Crystal	Space group	System	Functional	Remark	Result	experiment
Pd2CuSn	P4/mmm	-	LDA (VWN)	-	electronic DOS in a window of about ±0.2 eV centered on the Fermi energy 0.394 states/eV per atom; mean magnitude of the group velocity on the Fermi surface 6.781 10⁵ m/s	-
MgFeO2	P4/mmm	-	TM	-	electronic DOS in a window of about ±0.4 eV centered on the Fermi energy 0.548 states/eV per atom; spin polarisation of the electronic states near the Fermi level -90.75 %; highest spin magnetic moment among all atomic sites 3.602 Bohr magnetons	-
TiAl2	I41/amd	at 15 GPa	EAM (force field)	-	volume per atom 15.2 A^3/atom	TiAl2 (Cmmm) at ambient pressure: volume 16.09 Å³/atom (diffraction)
Ti2SSeTe2	R3m	-	PBEsol+SOC	-	electronic DOS in a window of about ±0.2 eV centered on the Fermi energy 0.488 states/eV per atom	-
K3RbZnP2	R3m	-	GGA-PBEsol	-	orientationally averaged effective hole mass (harmonic average) 2.031 m0	-
Au12Zn3Cu	Im-3m	(001) biaxial strain, ε = -2.4%	GGA-PBEsol	-	calculated band gap 0.00 eV	-
Fe2NiPt	P4/mmm	-	EAM (force field)	-	shear modulus (VRH average) 41.86 GPa; E_VRH 116.2 GPa; elastic tensor component C11 184.0 GPa; elastic tensor component C12 168.5 GPa; elastic tensor component C13 161.1 GPa; elastic tensor component C33 212.9 GPa	-
ramsdellite TiO2	Pnma	+1.5% uniaxial strain along [010]	DD-r2SCANH	-	calculated band gap 4.44 eV	unstrained TiO2 (phase not stated): band gap 3.1 eV (approximate)
In3GaAl4SbAs7	Pm	(100) biaxial strain, ε = +2.4%	HSE	-	calculated band gap 0.73 eV	-
PbSrInSbO6	F-43m	-	GGA-PBEsol	without LO-TO splitting	highest-frequency Γ mode without LO–TO splitting 803 1/cm	-
CsAgCdSe2	I-4m2	on the lattice of CsAgCdTe2	HSE	-	calculated minimum direct band gap 1.508 eV; median optical transition energy E_med 5.776 eV	-
NbAu	Pnma	-	r²SCAN	-	calculated band gap 0.00 eV	-